{"formula": "CuO (copper oxide)", "sg": "No. 131", "case": "-2.4% uniaxial strain along [001]", "observed": "unstrained CuO (C2/c): volume 10.13 Å³/atom (diffraction)", "xc": "LDA", "volume [Å³/atom]": 10.3}
{"formula": "Cs2CaCd2Se4", "sg": "C2/m", "xc": "r2SCAN", "volume [Å³/atom]": 32.5}
{"formula": "LiBeP (lithium beryllium phosphide)", "sg": "No. 216", "observed": "LiBeP (P4/nmm): volume 13.15 Å³/atom (diffraction)", "xc": "PBEsol", "volume [Å³/atom]": 12.6}
{"formula": "Cr", "sg": "No. 223", "observed": "Cr (Im-3m): volume 11.99 Å³/atom (diffraction)", "xc": "HSE06", "volume [Å³/atom]": 11.2}